Simulation summary

- F2NiS2 [C2/m]: r²SCAN+rVV10 DOS near EF (about ±0.2 eV) 0.435 states/eV per atom, spin polarisation of the electronic states near the Fermi level -47.91 %, highest spin moment of any atom 1.693 μ_B
- Li6O6U [R-3m], ε_biax = +1% in the (0001) plane: PBEsol+U+SOC volume per atom 11.6 A^3/atom [observed: unstrained Li6O6U (R-3m): volume 11.35 Å³/atom (diffraction)]
- YTiTaO6 [P-31c]: vdW-DF-cx ΔHf -3.50 eV/atom
- Al3Lu2P3S3 [Pmm2]: r²SCAN ΔHf -1.22 eV/atom
- Ruddlesden-Popper O4SnSr2 [I4/mmm], pressurized to 3 GPa: TASK calculated minimum direct energy gap 5.198 eV [observed: O4SnSr2 (Cmce) at ambient pressure: optical gap 4.6 eV (roughly, at an unstated temperature, by optical absorption)]
- FeMn2Pd6 [Fmmm], under +4.5% shear between [100] and [010]: PBEsol (remark: not the ground state) mean nearest-neighbor separation 2.569 Å, minimum first-shell distance around Mn 2.571 Å, longest Mn–X distance (X = first-shell neighbor) 2.805 Å
- BiISe [P21/m]: rev-vdW-DF2 lowest q = 0 optical phonon frequency ν_opt (minus sign if imaginary) 37.73 cm^-1
- TiAl4 [I4/m]: r²SCAN c33 168.6 GPa, c44 69.38 GPa, ν (Hill average) 0.303
- O8Pd2PtZn2 [C2/m]: PBEsol (remark: doubtful: two programs disagree under PBEsol) k (193 nm) 1.214
- Y4InS3 [I4/mmm]: PET-OMat-S (machine-learned potential) volume per atom 23.5 A^3/atom
- In2Pd3Sn3 [R-3m]: r²SCAN+rVV10+SOC DOS near EF (about ±0.2 eV) 0.337 states/eV per atom
- TaNbMo2 [Pmmm], -3% biaxial strain in the (010) plane: rSCAN calculated band gap Eg 0.00 eV